Computed values

HfZrN2O [Cm] (+3% biaxial strain in the (010) plane) was studied in DFT (PBEsol), where its mean electron mass equals 1.82 electron masses. orthorhombic Mo5B6 [Cmmm] was studied in PET-OMat-S (machine-learned potential), where its volume equals 9.9 Å³ per atom. Within MACE-MPA-0 (machine-learned potential), monoclinic GaAlS3 [Cm] is found to have an energy of formation of -0.80 eV per atom. Within PBEsol+U, orthorhombic Ba3Ti2SnO9 [Cmmm] (at 2.5 GPa) is found to have a hole mass (harmonic mean over directions) of 1.129 m_e. Within TPSS, monoclinic ordered AlAs0.875Sb0.125 [Pm] is found to have a hole mass (harmonic mean over directions) of 0.317 m_e. hexagonal MoVS4 [P-6m2] (+2% uniaxial strain along [1-100]) was studied in rev-vdW-DF2, where its volume equals 17.6 Å³ per atom. Within r2SCAN meta-GGA, Pb4PtO6 [R-3c] is found to have a mean electron mass of 0.40 electron masses. Within DFT (PBE), cubic Hf3Co2Ge [Fd-3m] is found to have a lattice constant a of 11.63 Å. Within PW91, L12 MnPt3 is found to have a theoretical band gap of 0.00 eV. theta-aluminum(III) oxide was studied in WC, where its theoretical band gap equals 4.36 eV. As measured, Al2O3 (C2/m) has a band gap of 7.4 eV (θ). orthorhombic Co3Ir [Pmm2] (+3% biaxial strain in the (001) plane) was studied in DFT (PBE), where its net moment equals 1.36 μB per atom. Within PET-OMat-S (machine-learned potential), tetragonal Ca2MnCoO6 [P4/mmm] (remark: without LO-TO splitting) is found to have a top optical phonon of 601 cm⁻¹. Within r²SCAN+D3(BJ)-ATM, Zn5S3Se2 [R3m] (at 2 GPa) is found to have a mean electron mass of 0.18 electron masses. Within DFT (PBEsol), monoclinic SnIn [C2/m] (on the lattice of AgIn) is found to have a theoretical band gap of 0.00 eV. In the lab, unstrained SnIn (phase not stated) shows a band gap of 0 eV (a metal, no gap). antifluorite dilithium telluride [Fm-3m] (at 0.5 GPa) was studied in PW91, where its mean electron mass equals 0.36 electron masses. monoclinic RuCo2NiSi8 [P2/m] (-0.5% biaxial strain in the (001) plane) was studied in DFT (PBEsol), where its longest distance from Co to its first shell of neighbours equals 2.325 Å and its strain normal to the (001) plane equals 0.542 %. Ta3Ru2Rh2Co5 [Pmm2] (-3% biaxial strain in the (001) plane) was studied in DFT (PBE) (remark: doubtful), where its energy relative to the unstrained cell equals 28.72 meV/atom. Within MACE-MPA-0 (machine-learned potential), monoclinic Cu6Sn5 (-1.5% biaxial strain in the (001) plane) is found to have a volume of 18.0 Å³ per atom. Experimentally, unstrained Cu6Sn5 (C2/c) has a volume of 17.78 Å³/atom (diffraction). Within DFT (PBEsol), monoclinic TiPdSi2 [P2_1/m] (at 9 GPa) is found to have a lattice constant a of 4.808 Å, a lattice constant b of 3.501 Å, a lattice constant c of 6.616 Å, a density of 6.284 g/cm³, a mean distance to the nearest neighbour of 2.385 Å and a shortest distance from Ti to its first shell of neighbours of 2.506 Å. Within DFT (PBE), tetragonal ordered Ba0.5Sr0.5TiO3 [P4/mmm] (+1.5% biaxial strain in the (100) plane) (remark: doubtful) is found to have a hole mass (harmonic mean over directions) of 1.136 m_e. 3R-calcium digermanide was studied in MACE-MPA-0 (machine-learned potential), where its volume equals 24.0 Å³ per atom. baddeleyite-type TiO2 [P21/c] was studied in DFT-LDA, where its energy relative to the P42/nmc structure equals -92.05 meV/atom. Within HSE06@PBE, monoclinic MgZnAs2O7 [C2] is found to have a theoretical band gap of 4.50 eV. Within DFT (PBE), tetragonal Rb2SnBrClI4 [I4mm] (on the lattice of Cs2SnBrClI4) is found to have a theoretical smallest direct gap of 0.493 eV.